{"compound": "Sr2Cd4AlInSi2", "space_group": "C2", "system": "at p = 1.5 GPa", "method": "r2SCAN", "remark": "without LO-TO splitting", "ω_max(Γ) [cm⁻¹]": 324}
{"compound": "PbCd4Te2Se3", "space_group": "Cm", "method": "r2SCAN", "remark": "without LO-TO splitting", "ω_max(Γ) [cm⁻¹]": 192}
{"compound": "SrRuIrSe6", "space_group": "P312", "method": "HSE06", "remark": "without LO-TO splitting", "ω_max(Γ) [cm⁻¹]": 234}
{"compound": "SiGe", "space_group": "P-6m2", "system": "+3.6% shear strain between [0001] and [11-20]", "method": "Tersoff (force field)", "remark": "without LO-TO splitting", "ω_max(Γ) [cm⁻¹]": 502, "experiment": "Si0.5Ge0.5 (diamond-type random alloy, Fd-3m): highest zone-centre phonon = 490 cm⁻¹ (film, 300 K, Raman scattering)"}
{"compound": "Pd3ZnO6", "space_group": "Cmmm", "method": "PET-OMat-S (machine-learned potential)", "remark": "without LO-TO splitting", "ω_max(Γ) [cm⁻¹]": 699}
{"compound": "hafnium ditelluride (HfTe2)", "space_group": "R-3m", "method": "r²SCAN+D3(BJ)", "remark": "without LO-TO splitting", "ω_max(Γ) [cm⁻¹]": 189}
{"compound": "magnesium boron nitride (Mg3BN3)", "space_group": "P4/mmm", "system": "+1.2% axial strain in the [110] direction", "method": "r2SCAN", "remark": "without LO-TO splitting", "ω_max(Γ) [cm⁻¹]": 1775}
{"compound": "CaY2Cu2Au", "space_group": "I4mm", "method": "r2SCAN", "remark": "without LO-TO splitting", "ω_max(Γ) [cm⁻¹]": 200}
{"compound": "Zr3SSe5", "space_group": "P3m1", "system": "-1% biaxial strain parallel to (0001)", "method": "HSE06+D3(BJ)", "remark": "without LO-TO splitting", "ω_max(Γ) [cm⁻¹]": 340}
{"compound": "AuGaSe2", "space_group": "P42/m", "system": "+2% biaxial strain parallel to (110)", "method": "PET-OMat-S (machine-learned potential)", "remark": "without LO-TO splitting", "ω_max(Γ) [cm⁻¹]": 265}
{"compound": "CaPdAu", "space_group": "Imma", "method": "PBEsol", "remark": "without LO-TO splitting", "ω_max(Γ) [cm⁻¹]": 232}
{"compound": "Ca2PF", "space_group": "Pmmn", "method": "r2SCAN", "remark": "without LO-TO splitting", "ω_max(Γ) [cm⁻¹]": 347}